First-principles data

compound; space group; case; theory; result; experimental value
GeSi4Sn; Imm2; -; PBEsol; "a-axis length 3.992 Å; lattice constant b 3.998 Å; c 16.98 Å; crystal density 3.721 g/cm³; mean nearest-neighbour distance 2.421 Å; shortest Ge nearest-neighbour distance 2.413 Å"; -
NaAsNF; R3m; -; PBE+D3(BJ); "a-axis length 3.125 Å; c 18.28 Å; crystal density 4.219 g/cm³; mean nearest-neighbour distance 2.109 Å"; -
stannite Cu2GeHgS4; I-42m; +1.5% isotropic strain within the (001) plane; r2SCAN; "a-axis length 5.589 Å; c 10.28 Å; crystal density 5.463 g/cm³; mean nearest-neighbour distance 2.311 Å; shortest Hg nearest-neighbour distance 2.585 Å; longest Hg bond length in the first coordination shell 2.585 Å"; "unstrained Cu2GeHgS4 (I-42m): a = 5.487, c = 10.542 Å (diffraction); unstrained Cu2GeHgS4 (tetragonal, low-temperature modification, I-42m): density 5.5339 g/cm³ (X-ray density)"
PtSe10Sn4; P-3m1; +1% [11-20] uniaxial strain; r2SCAN+rVV10; "a-axis length 3.810 Å; c 30.11 Å; crystal density 6.365 g/cm³; mean nearest-neighbour distance 2.671 Å; shortest Pt nearest-neighbour distance 2.532 Å; longest Pt bond length in the first coordination shell 2.540 Å"; -